DFT results

Crystal & Space group & Case & Theory & Remark & Cell volume per atom [Å3/atom] & experiment \\
\hline
orthorhombic SiSSe & Ima2 & - & rVV10 & doubtful: it relaxed to a cell whose proportions differ from the given one's by over 8% & 26.5 & - \\
CsKAsF6 & P3m1 & - & r2SCAN & - & 17.4 & - \\
LaSO & Cmce & - & PET-MAD-S 1.6+D3(BJ) (machine-learned potential) & - & 19.1 & volume 19.43 Å³/atom (diffraction) \\
monoclinic PbHg2S3 & Cc & - & HSE06 & doubtful: it relaxed to a cell whose proportions differ from the given one's by over 8% & 28.4 & - \\
rhombohedral Ga4BAs5 & R3m & - & r2SCAN+rVV10 & - & 20.7 & - \\
pyrite-type PbO2 & Pa-3 & - & r2SCAN & - & 12.9 & PbO2 (P42/mnm): volume 13.88 Å³/atom (diffraction) \\
Ti4Cr4CN3 & I4mm & - & r2SCAN & - & 10.4 & - \\
tetragonal Ba3In2O5Se & P4/mmm & - & SevenNet-0 (machine-learned potential) & - & 19.9 & - \\
hexagonal V4InSiC2 & P-6m2 & - & MACE-MPA-0 (machine-learned potential) & - & 12.4 & - \\
cubic Au3VSe4 & P-43m & - & HSE06 & - & 27.8 & - \\
HfV3Ru4 & P4/mmm & - & HSE06 & doubtful & 14.4 & - \\
cubic Ti6SiAs & Pm-3 & - & r2SCAN & - & 15.6 & - \\
orthorhombic Cs2P2S5O & Imm2 & - & MACE-MPA-0+D3(BJ) (machine-learned potential) & - & 29.4 & - \\
tetragonal MgPt5P & P4/mmm & - & optB88-vdW & - & 15.6 & - \\
cubic ScAuZnIn & F-43m & - & r2SCAN & - & 18.5 & - \\
cubic Fr2MoAgCl6 & Fm-3m & - & HSE06 & - & 29.3 & - \\
rhombohedral InGa6P7 & R3m & +2% biaxial strain in the (0001) plane & MACE-MPA-0 (machine-learned potential) & - & 22.3 & - \\
trigonal Hf2PtS4Se2 & P3m1 & - & LDA & - & 20.7 & - \\
monoclinic PbC2Si5 & Cm & - & HISS & - & 15.6 & - \\
orthorhombic CrB & - & - & MS-B86bl & - & 8.3 & volume 8.50 Å³/atom (diffraction) \\
rhombohedral Cu4Ni2Sn3Sb3 & R32 & +3% biaxial strain in the (11-20) plane & PET-OMat-S (machine-learned potential) & - & 19.2 & - \\
Al5As2Sb3 & R-3m & - & PBEsol & - & 21.0 & - \\
tetragonal CaGeP2 & I-42d & - & PBEsol & - & 22.3 & - \\
In5P3Sb2 & R3m & - & optB88-vdW & - & 30.7 & - \\
monoclinic InAl4As2Sb3 & Cm & - & PBEsol & - & 27.3 & - \\
rhombohedral FrRb2Ag3As2 & R-3m & - & r2SCAN & - & 31.3 & - \\
tetragonal HfTiAu2 & P4mm & - & r2SCAN & - & 18.1 & - \\
orthorhombic B2PSb & Pmc21 & - & HSE06 & - & 14.4 & - \\
rhombohedral BiAsSe3 & R3m & - & sX-LDA & - & 24.6 & - \\
trigonal Zr3SSeTe4 & P3m1 & - & r2SCAN+rVV10 & - & 28.7 & - \\
rhombohedral Ta2V3Fe & R-3m & - & HSE06 & - & 14.2 & - \\
rhombohedral CdHfN2 & R-3m & - & LDA & - & 12.2 & - \\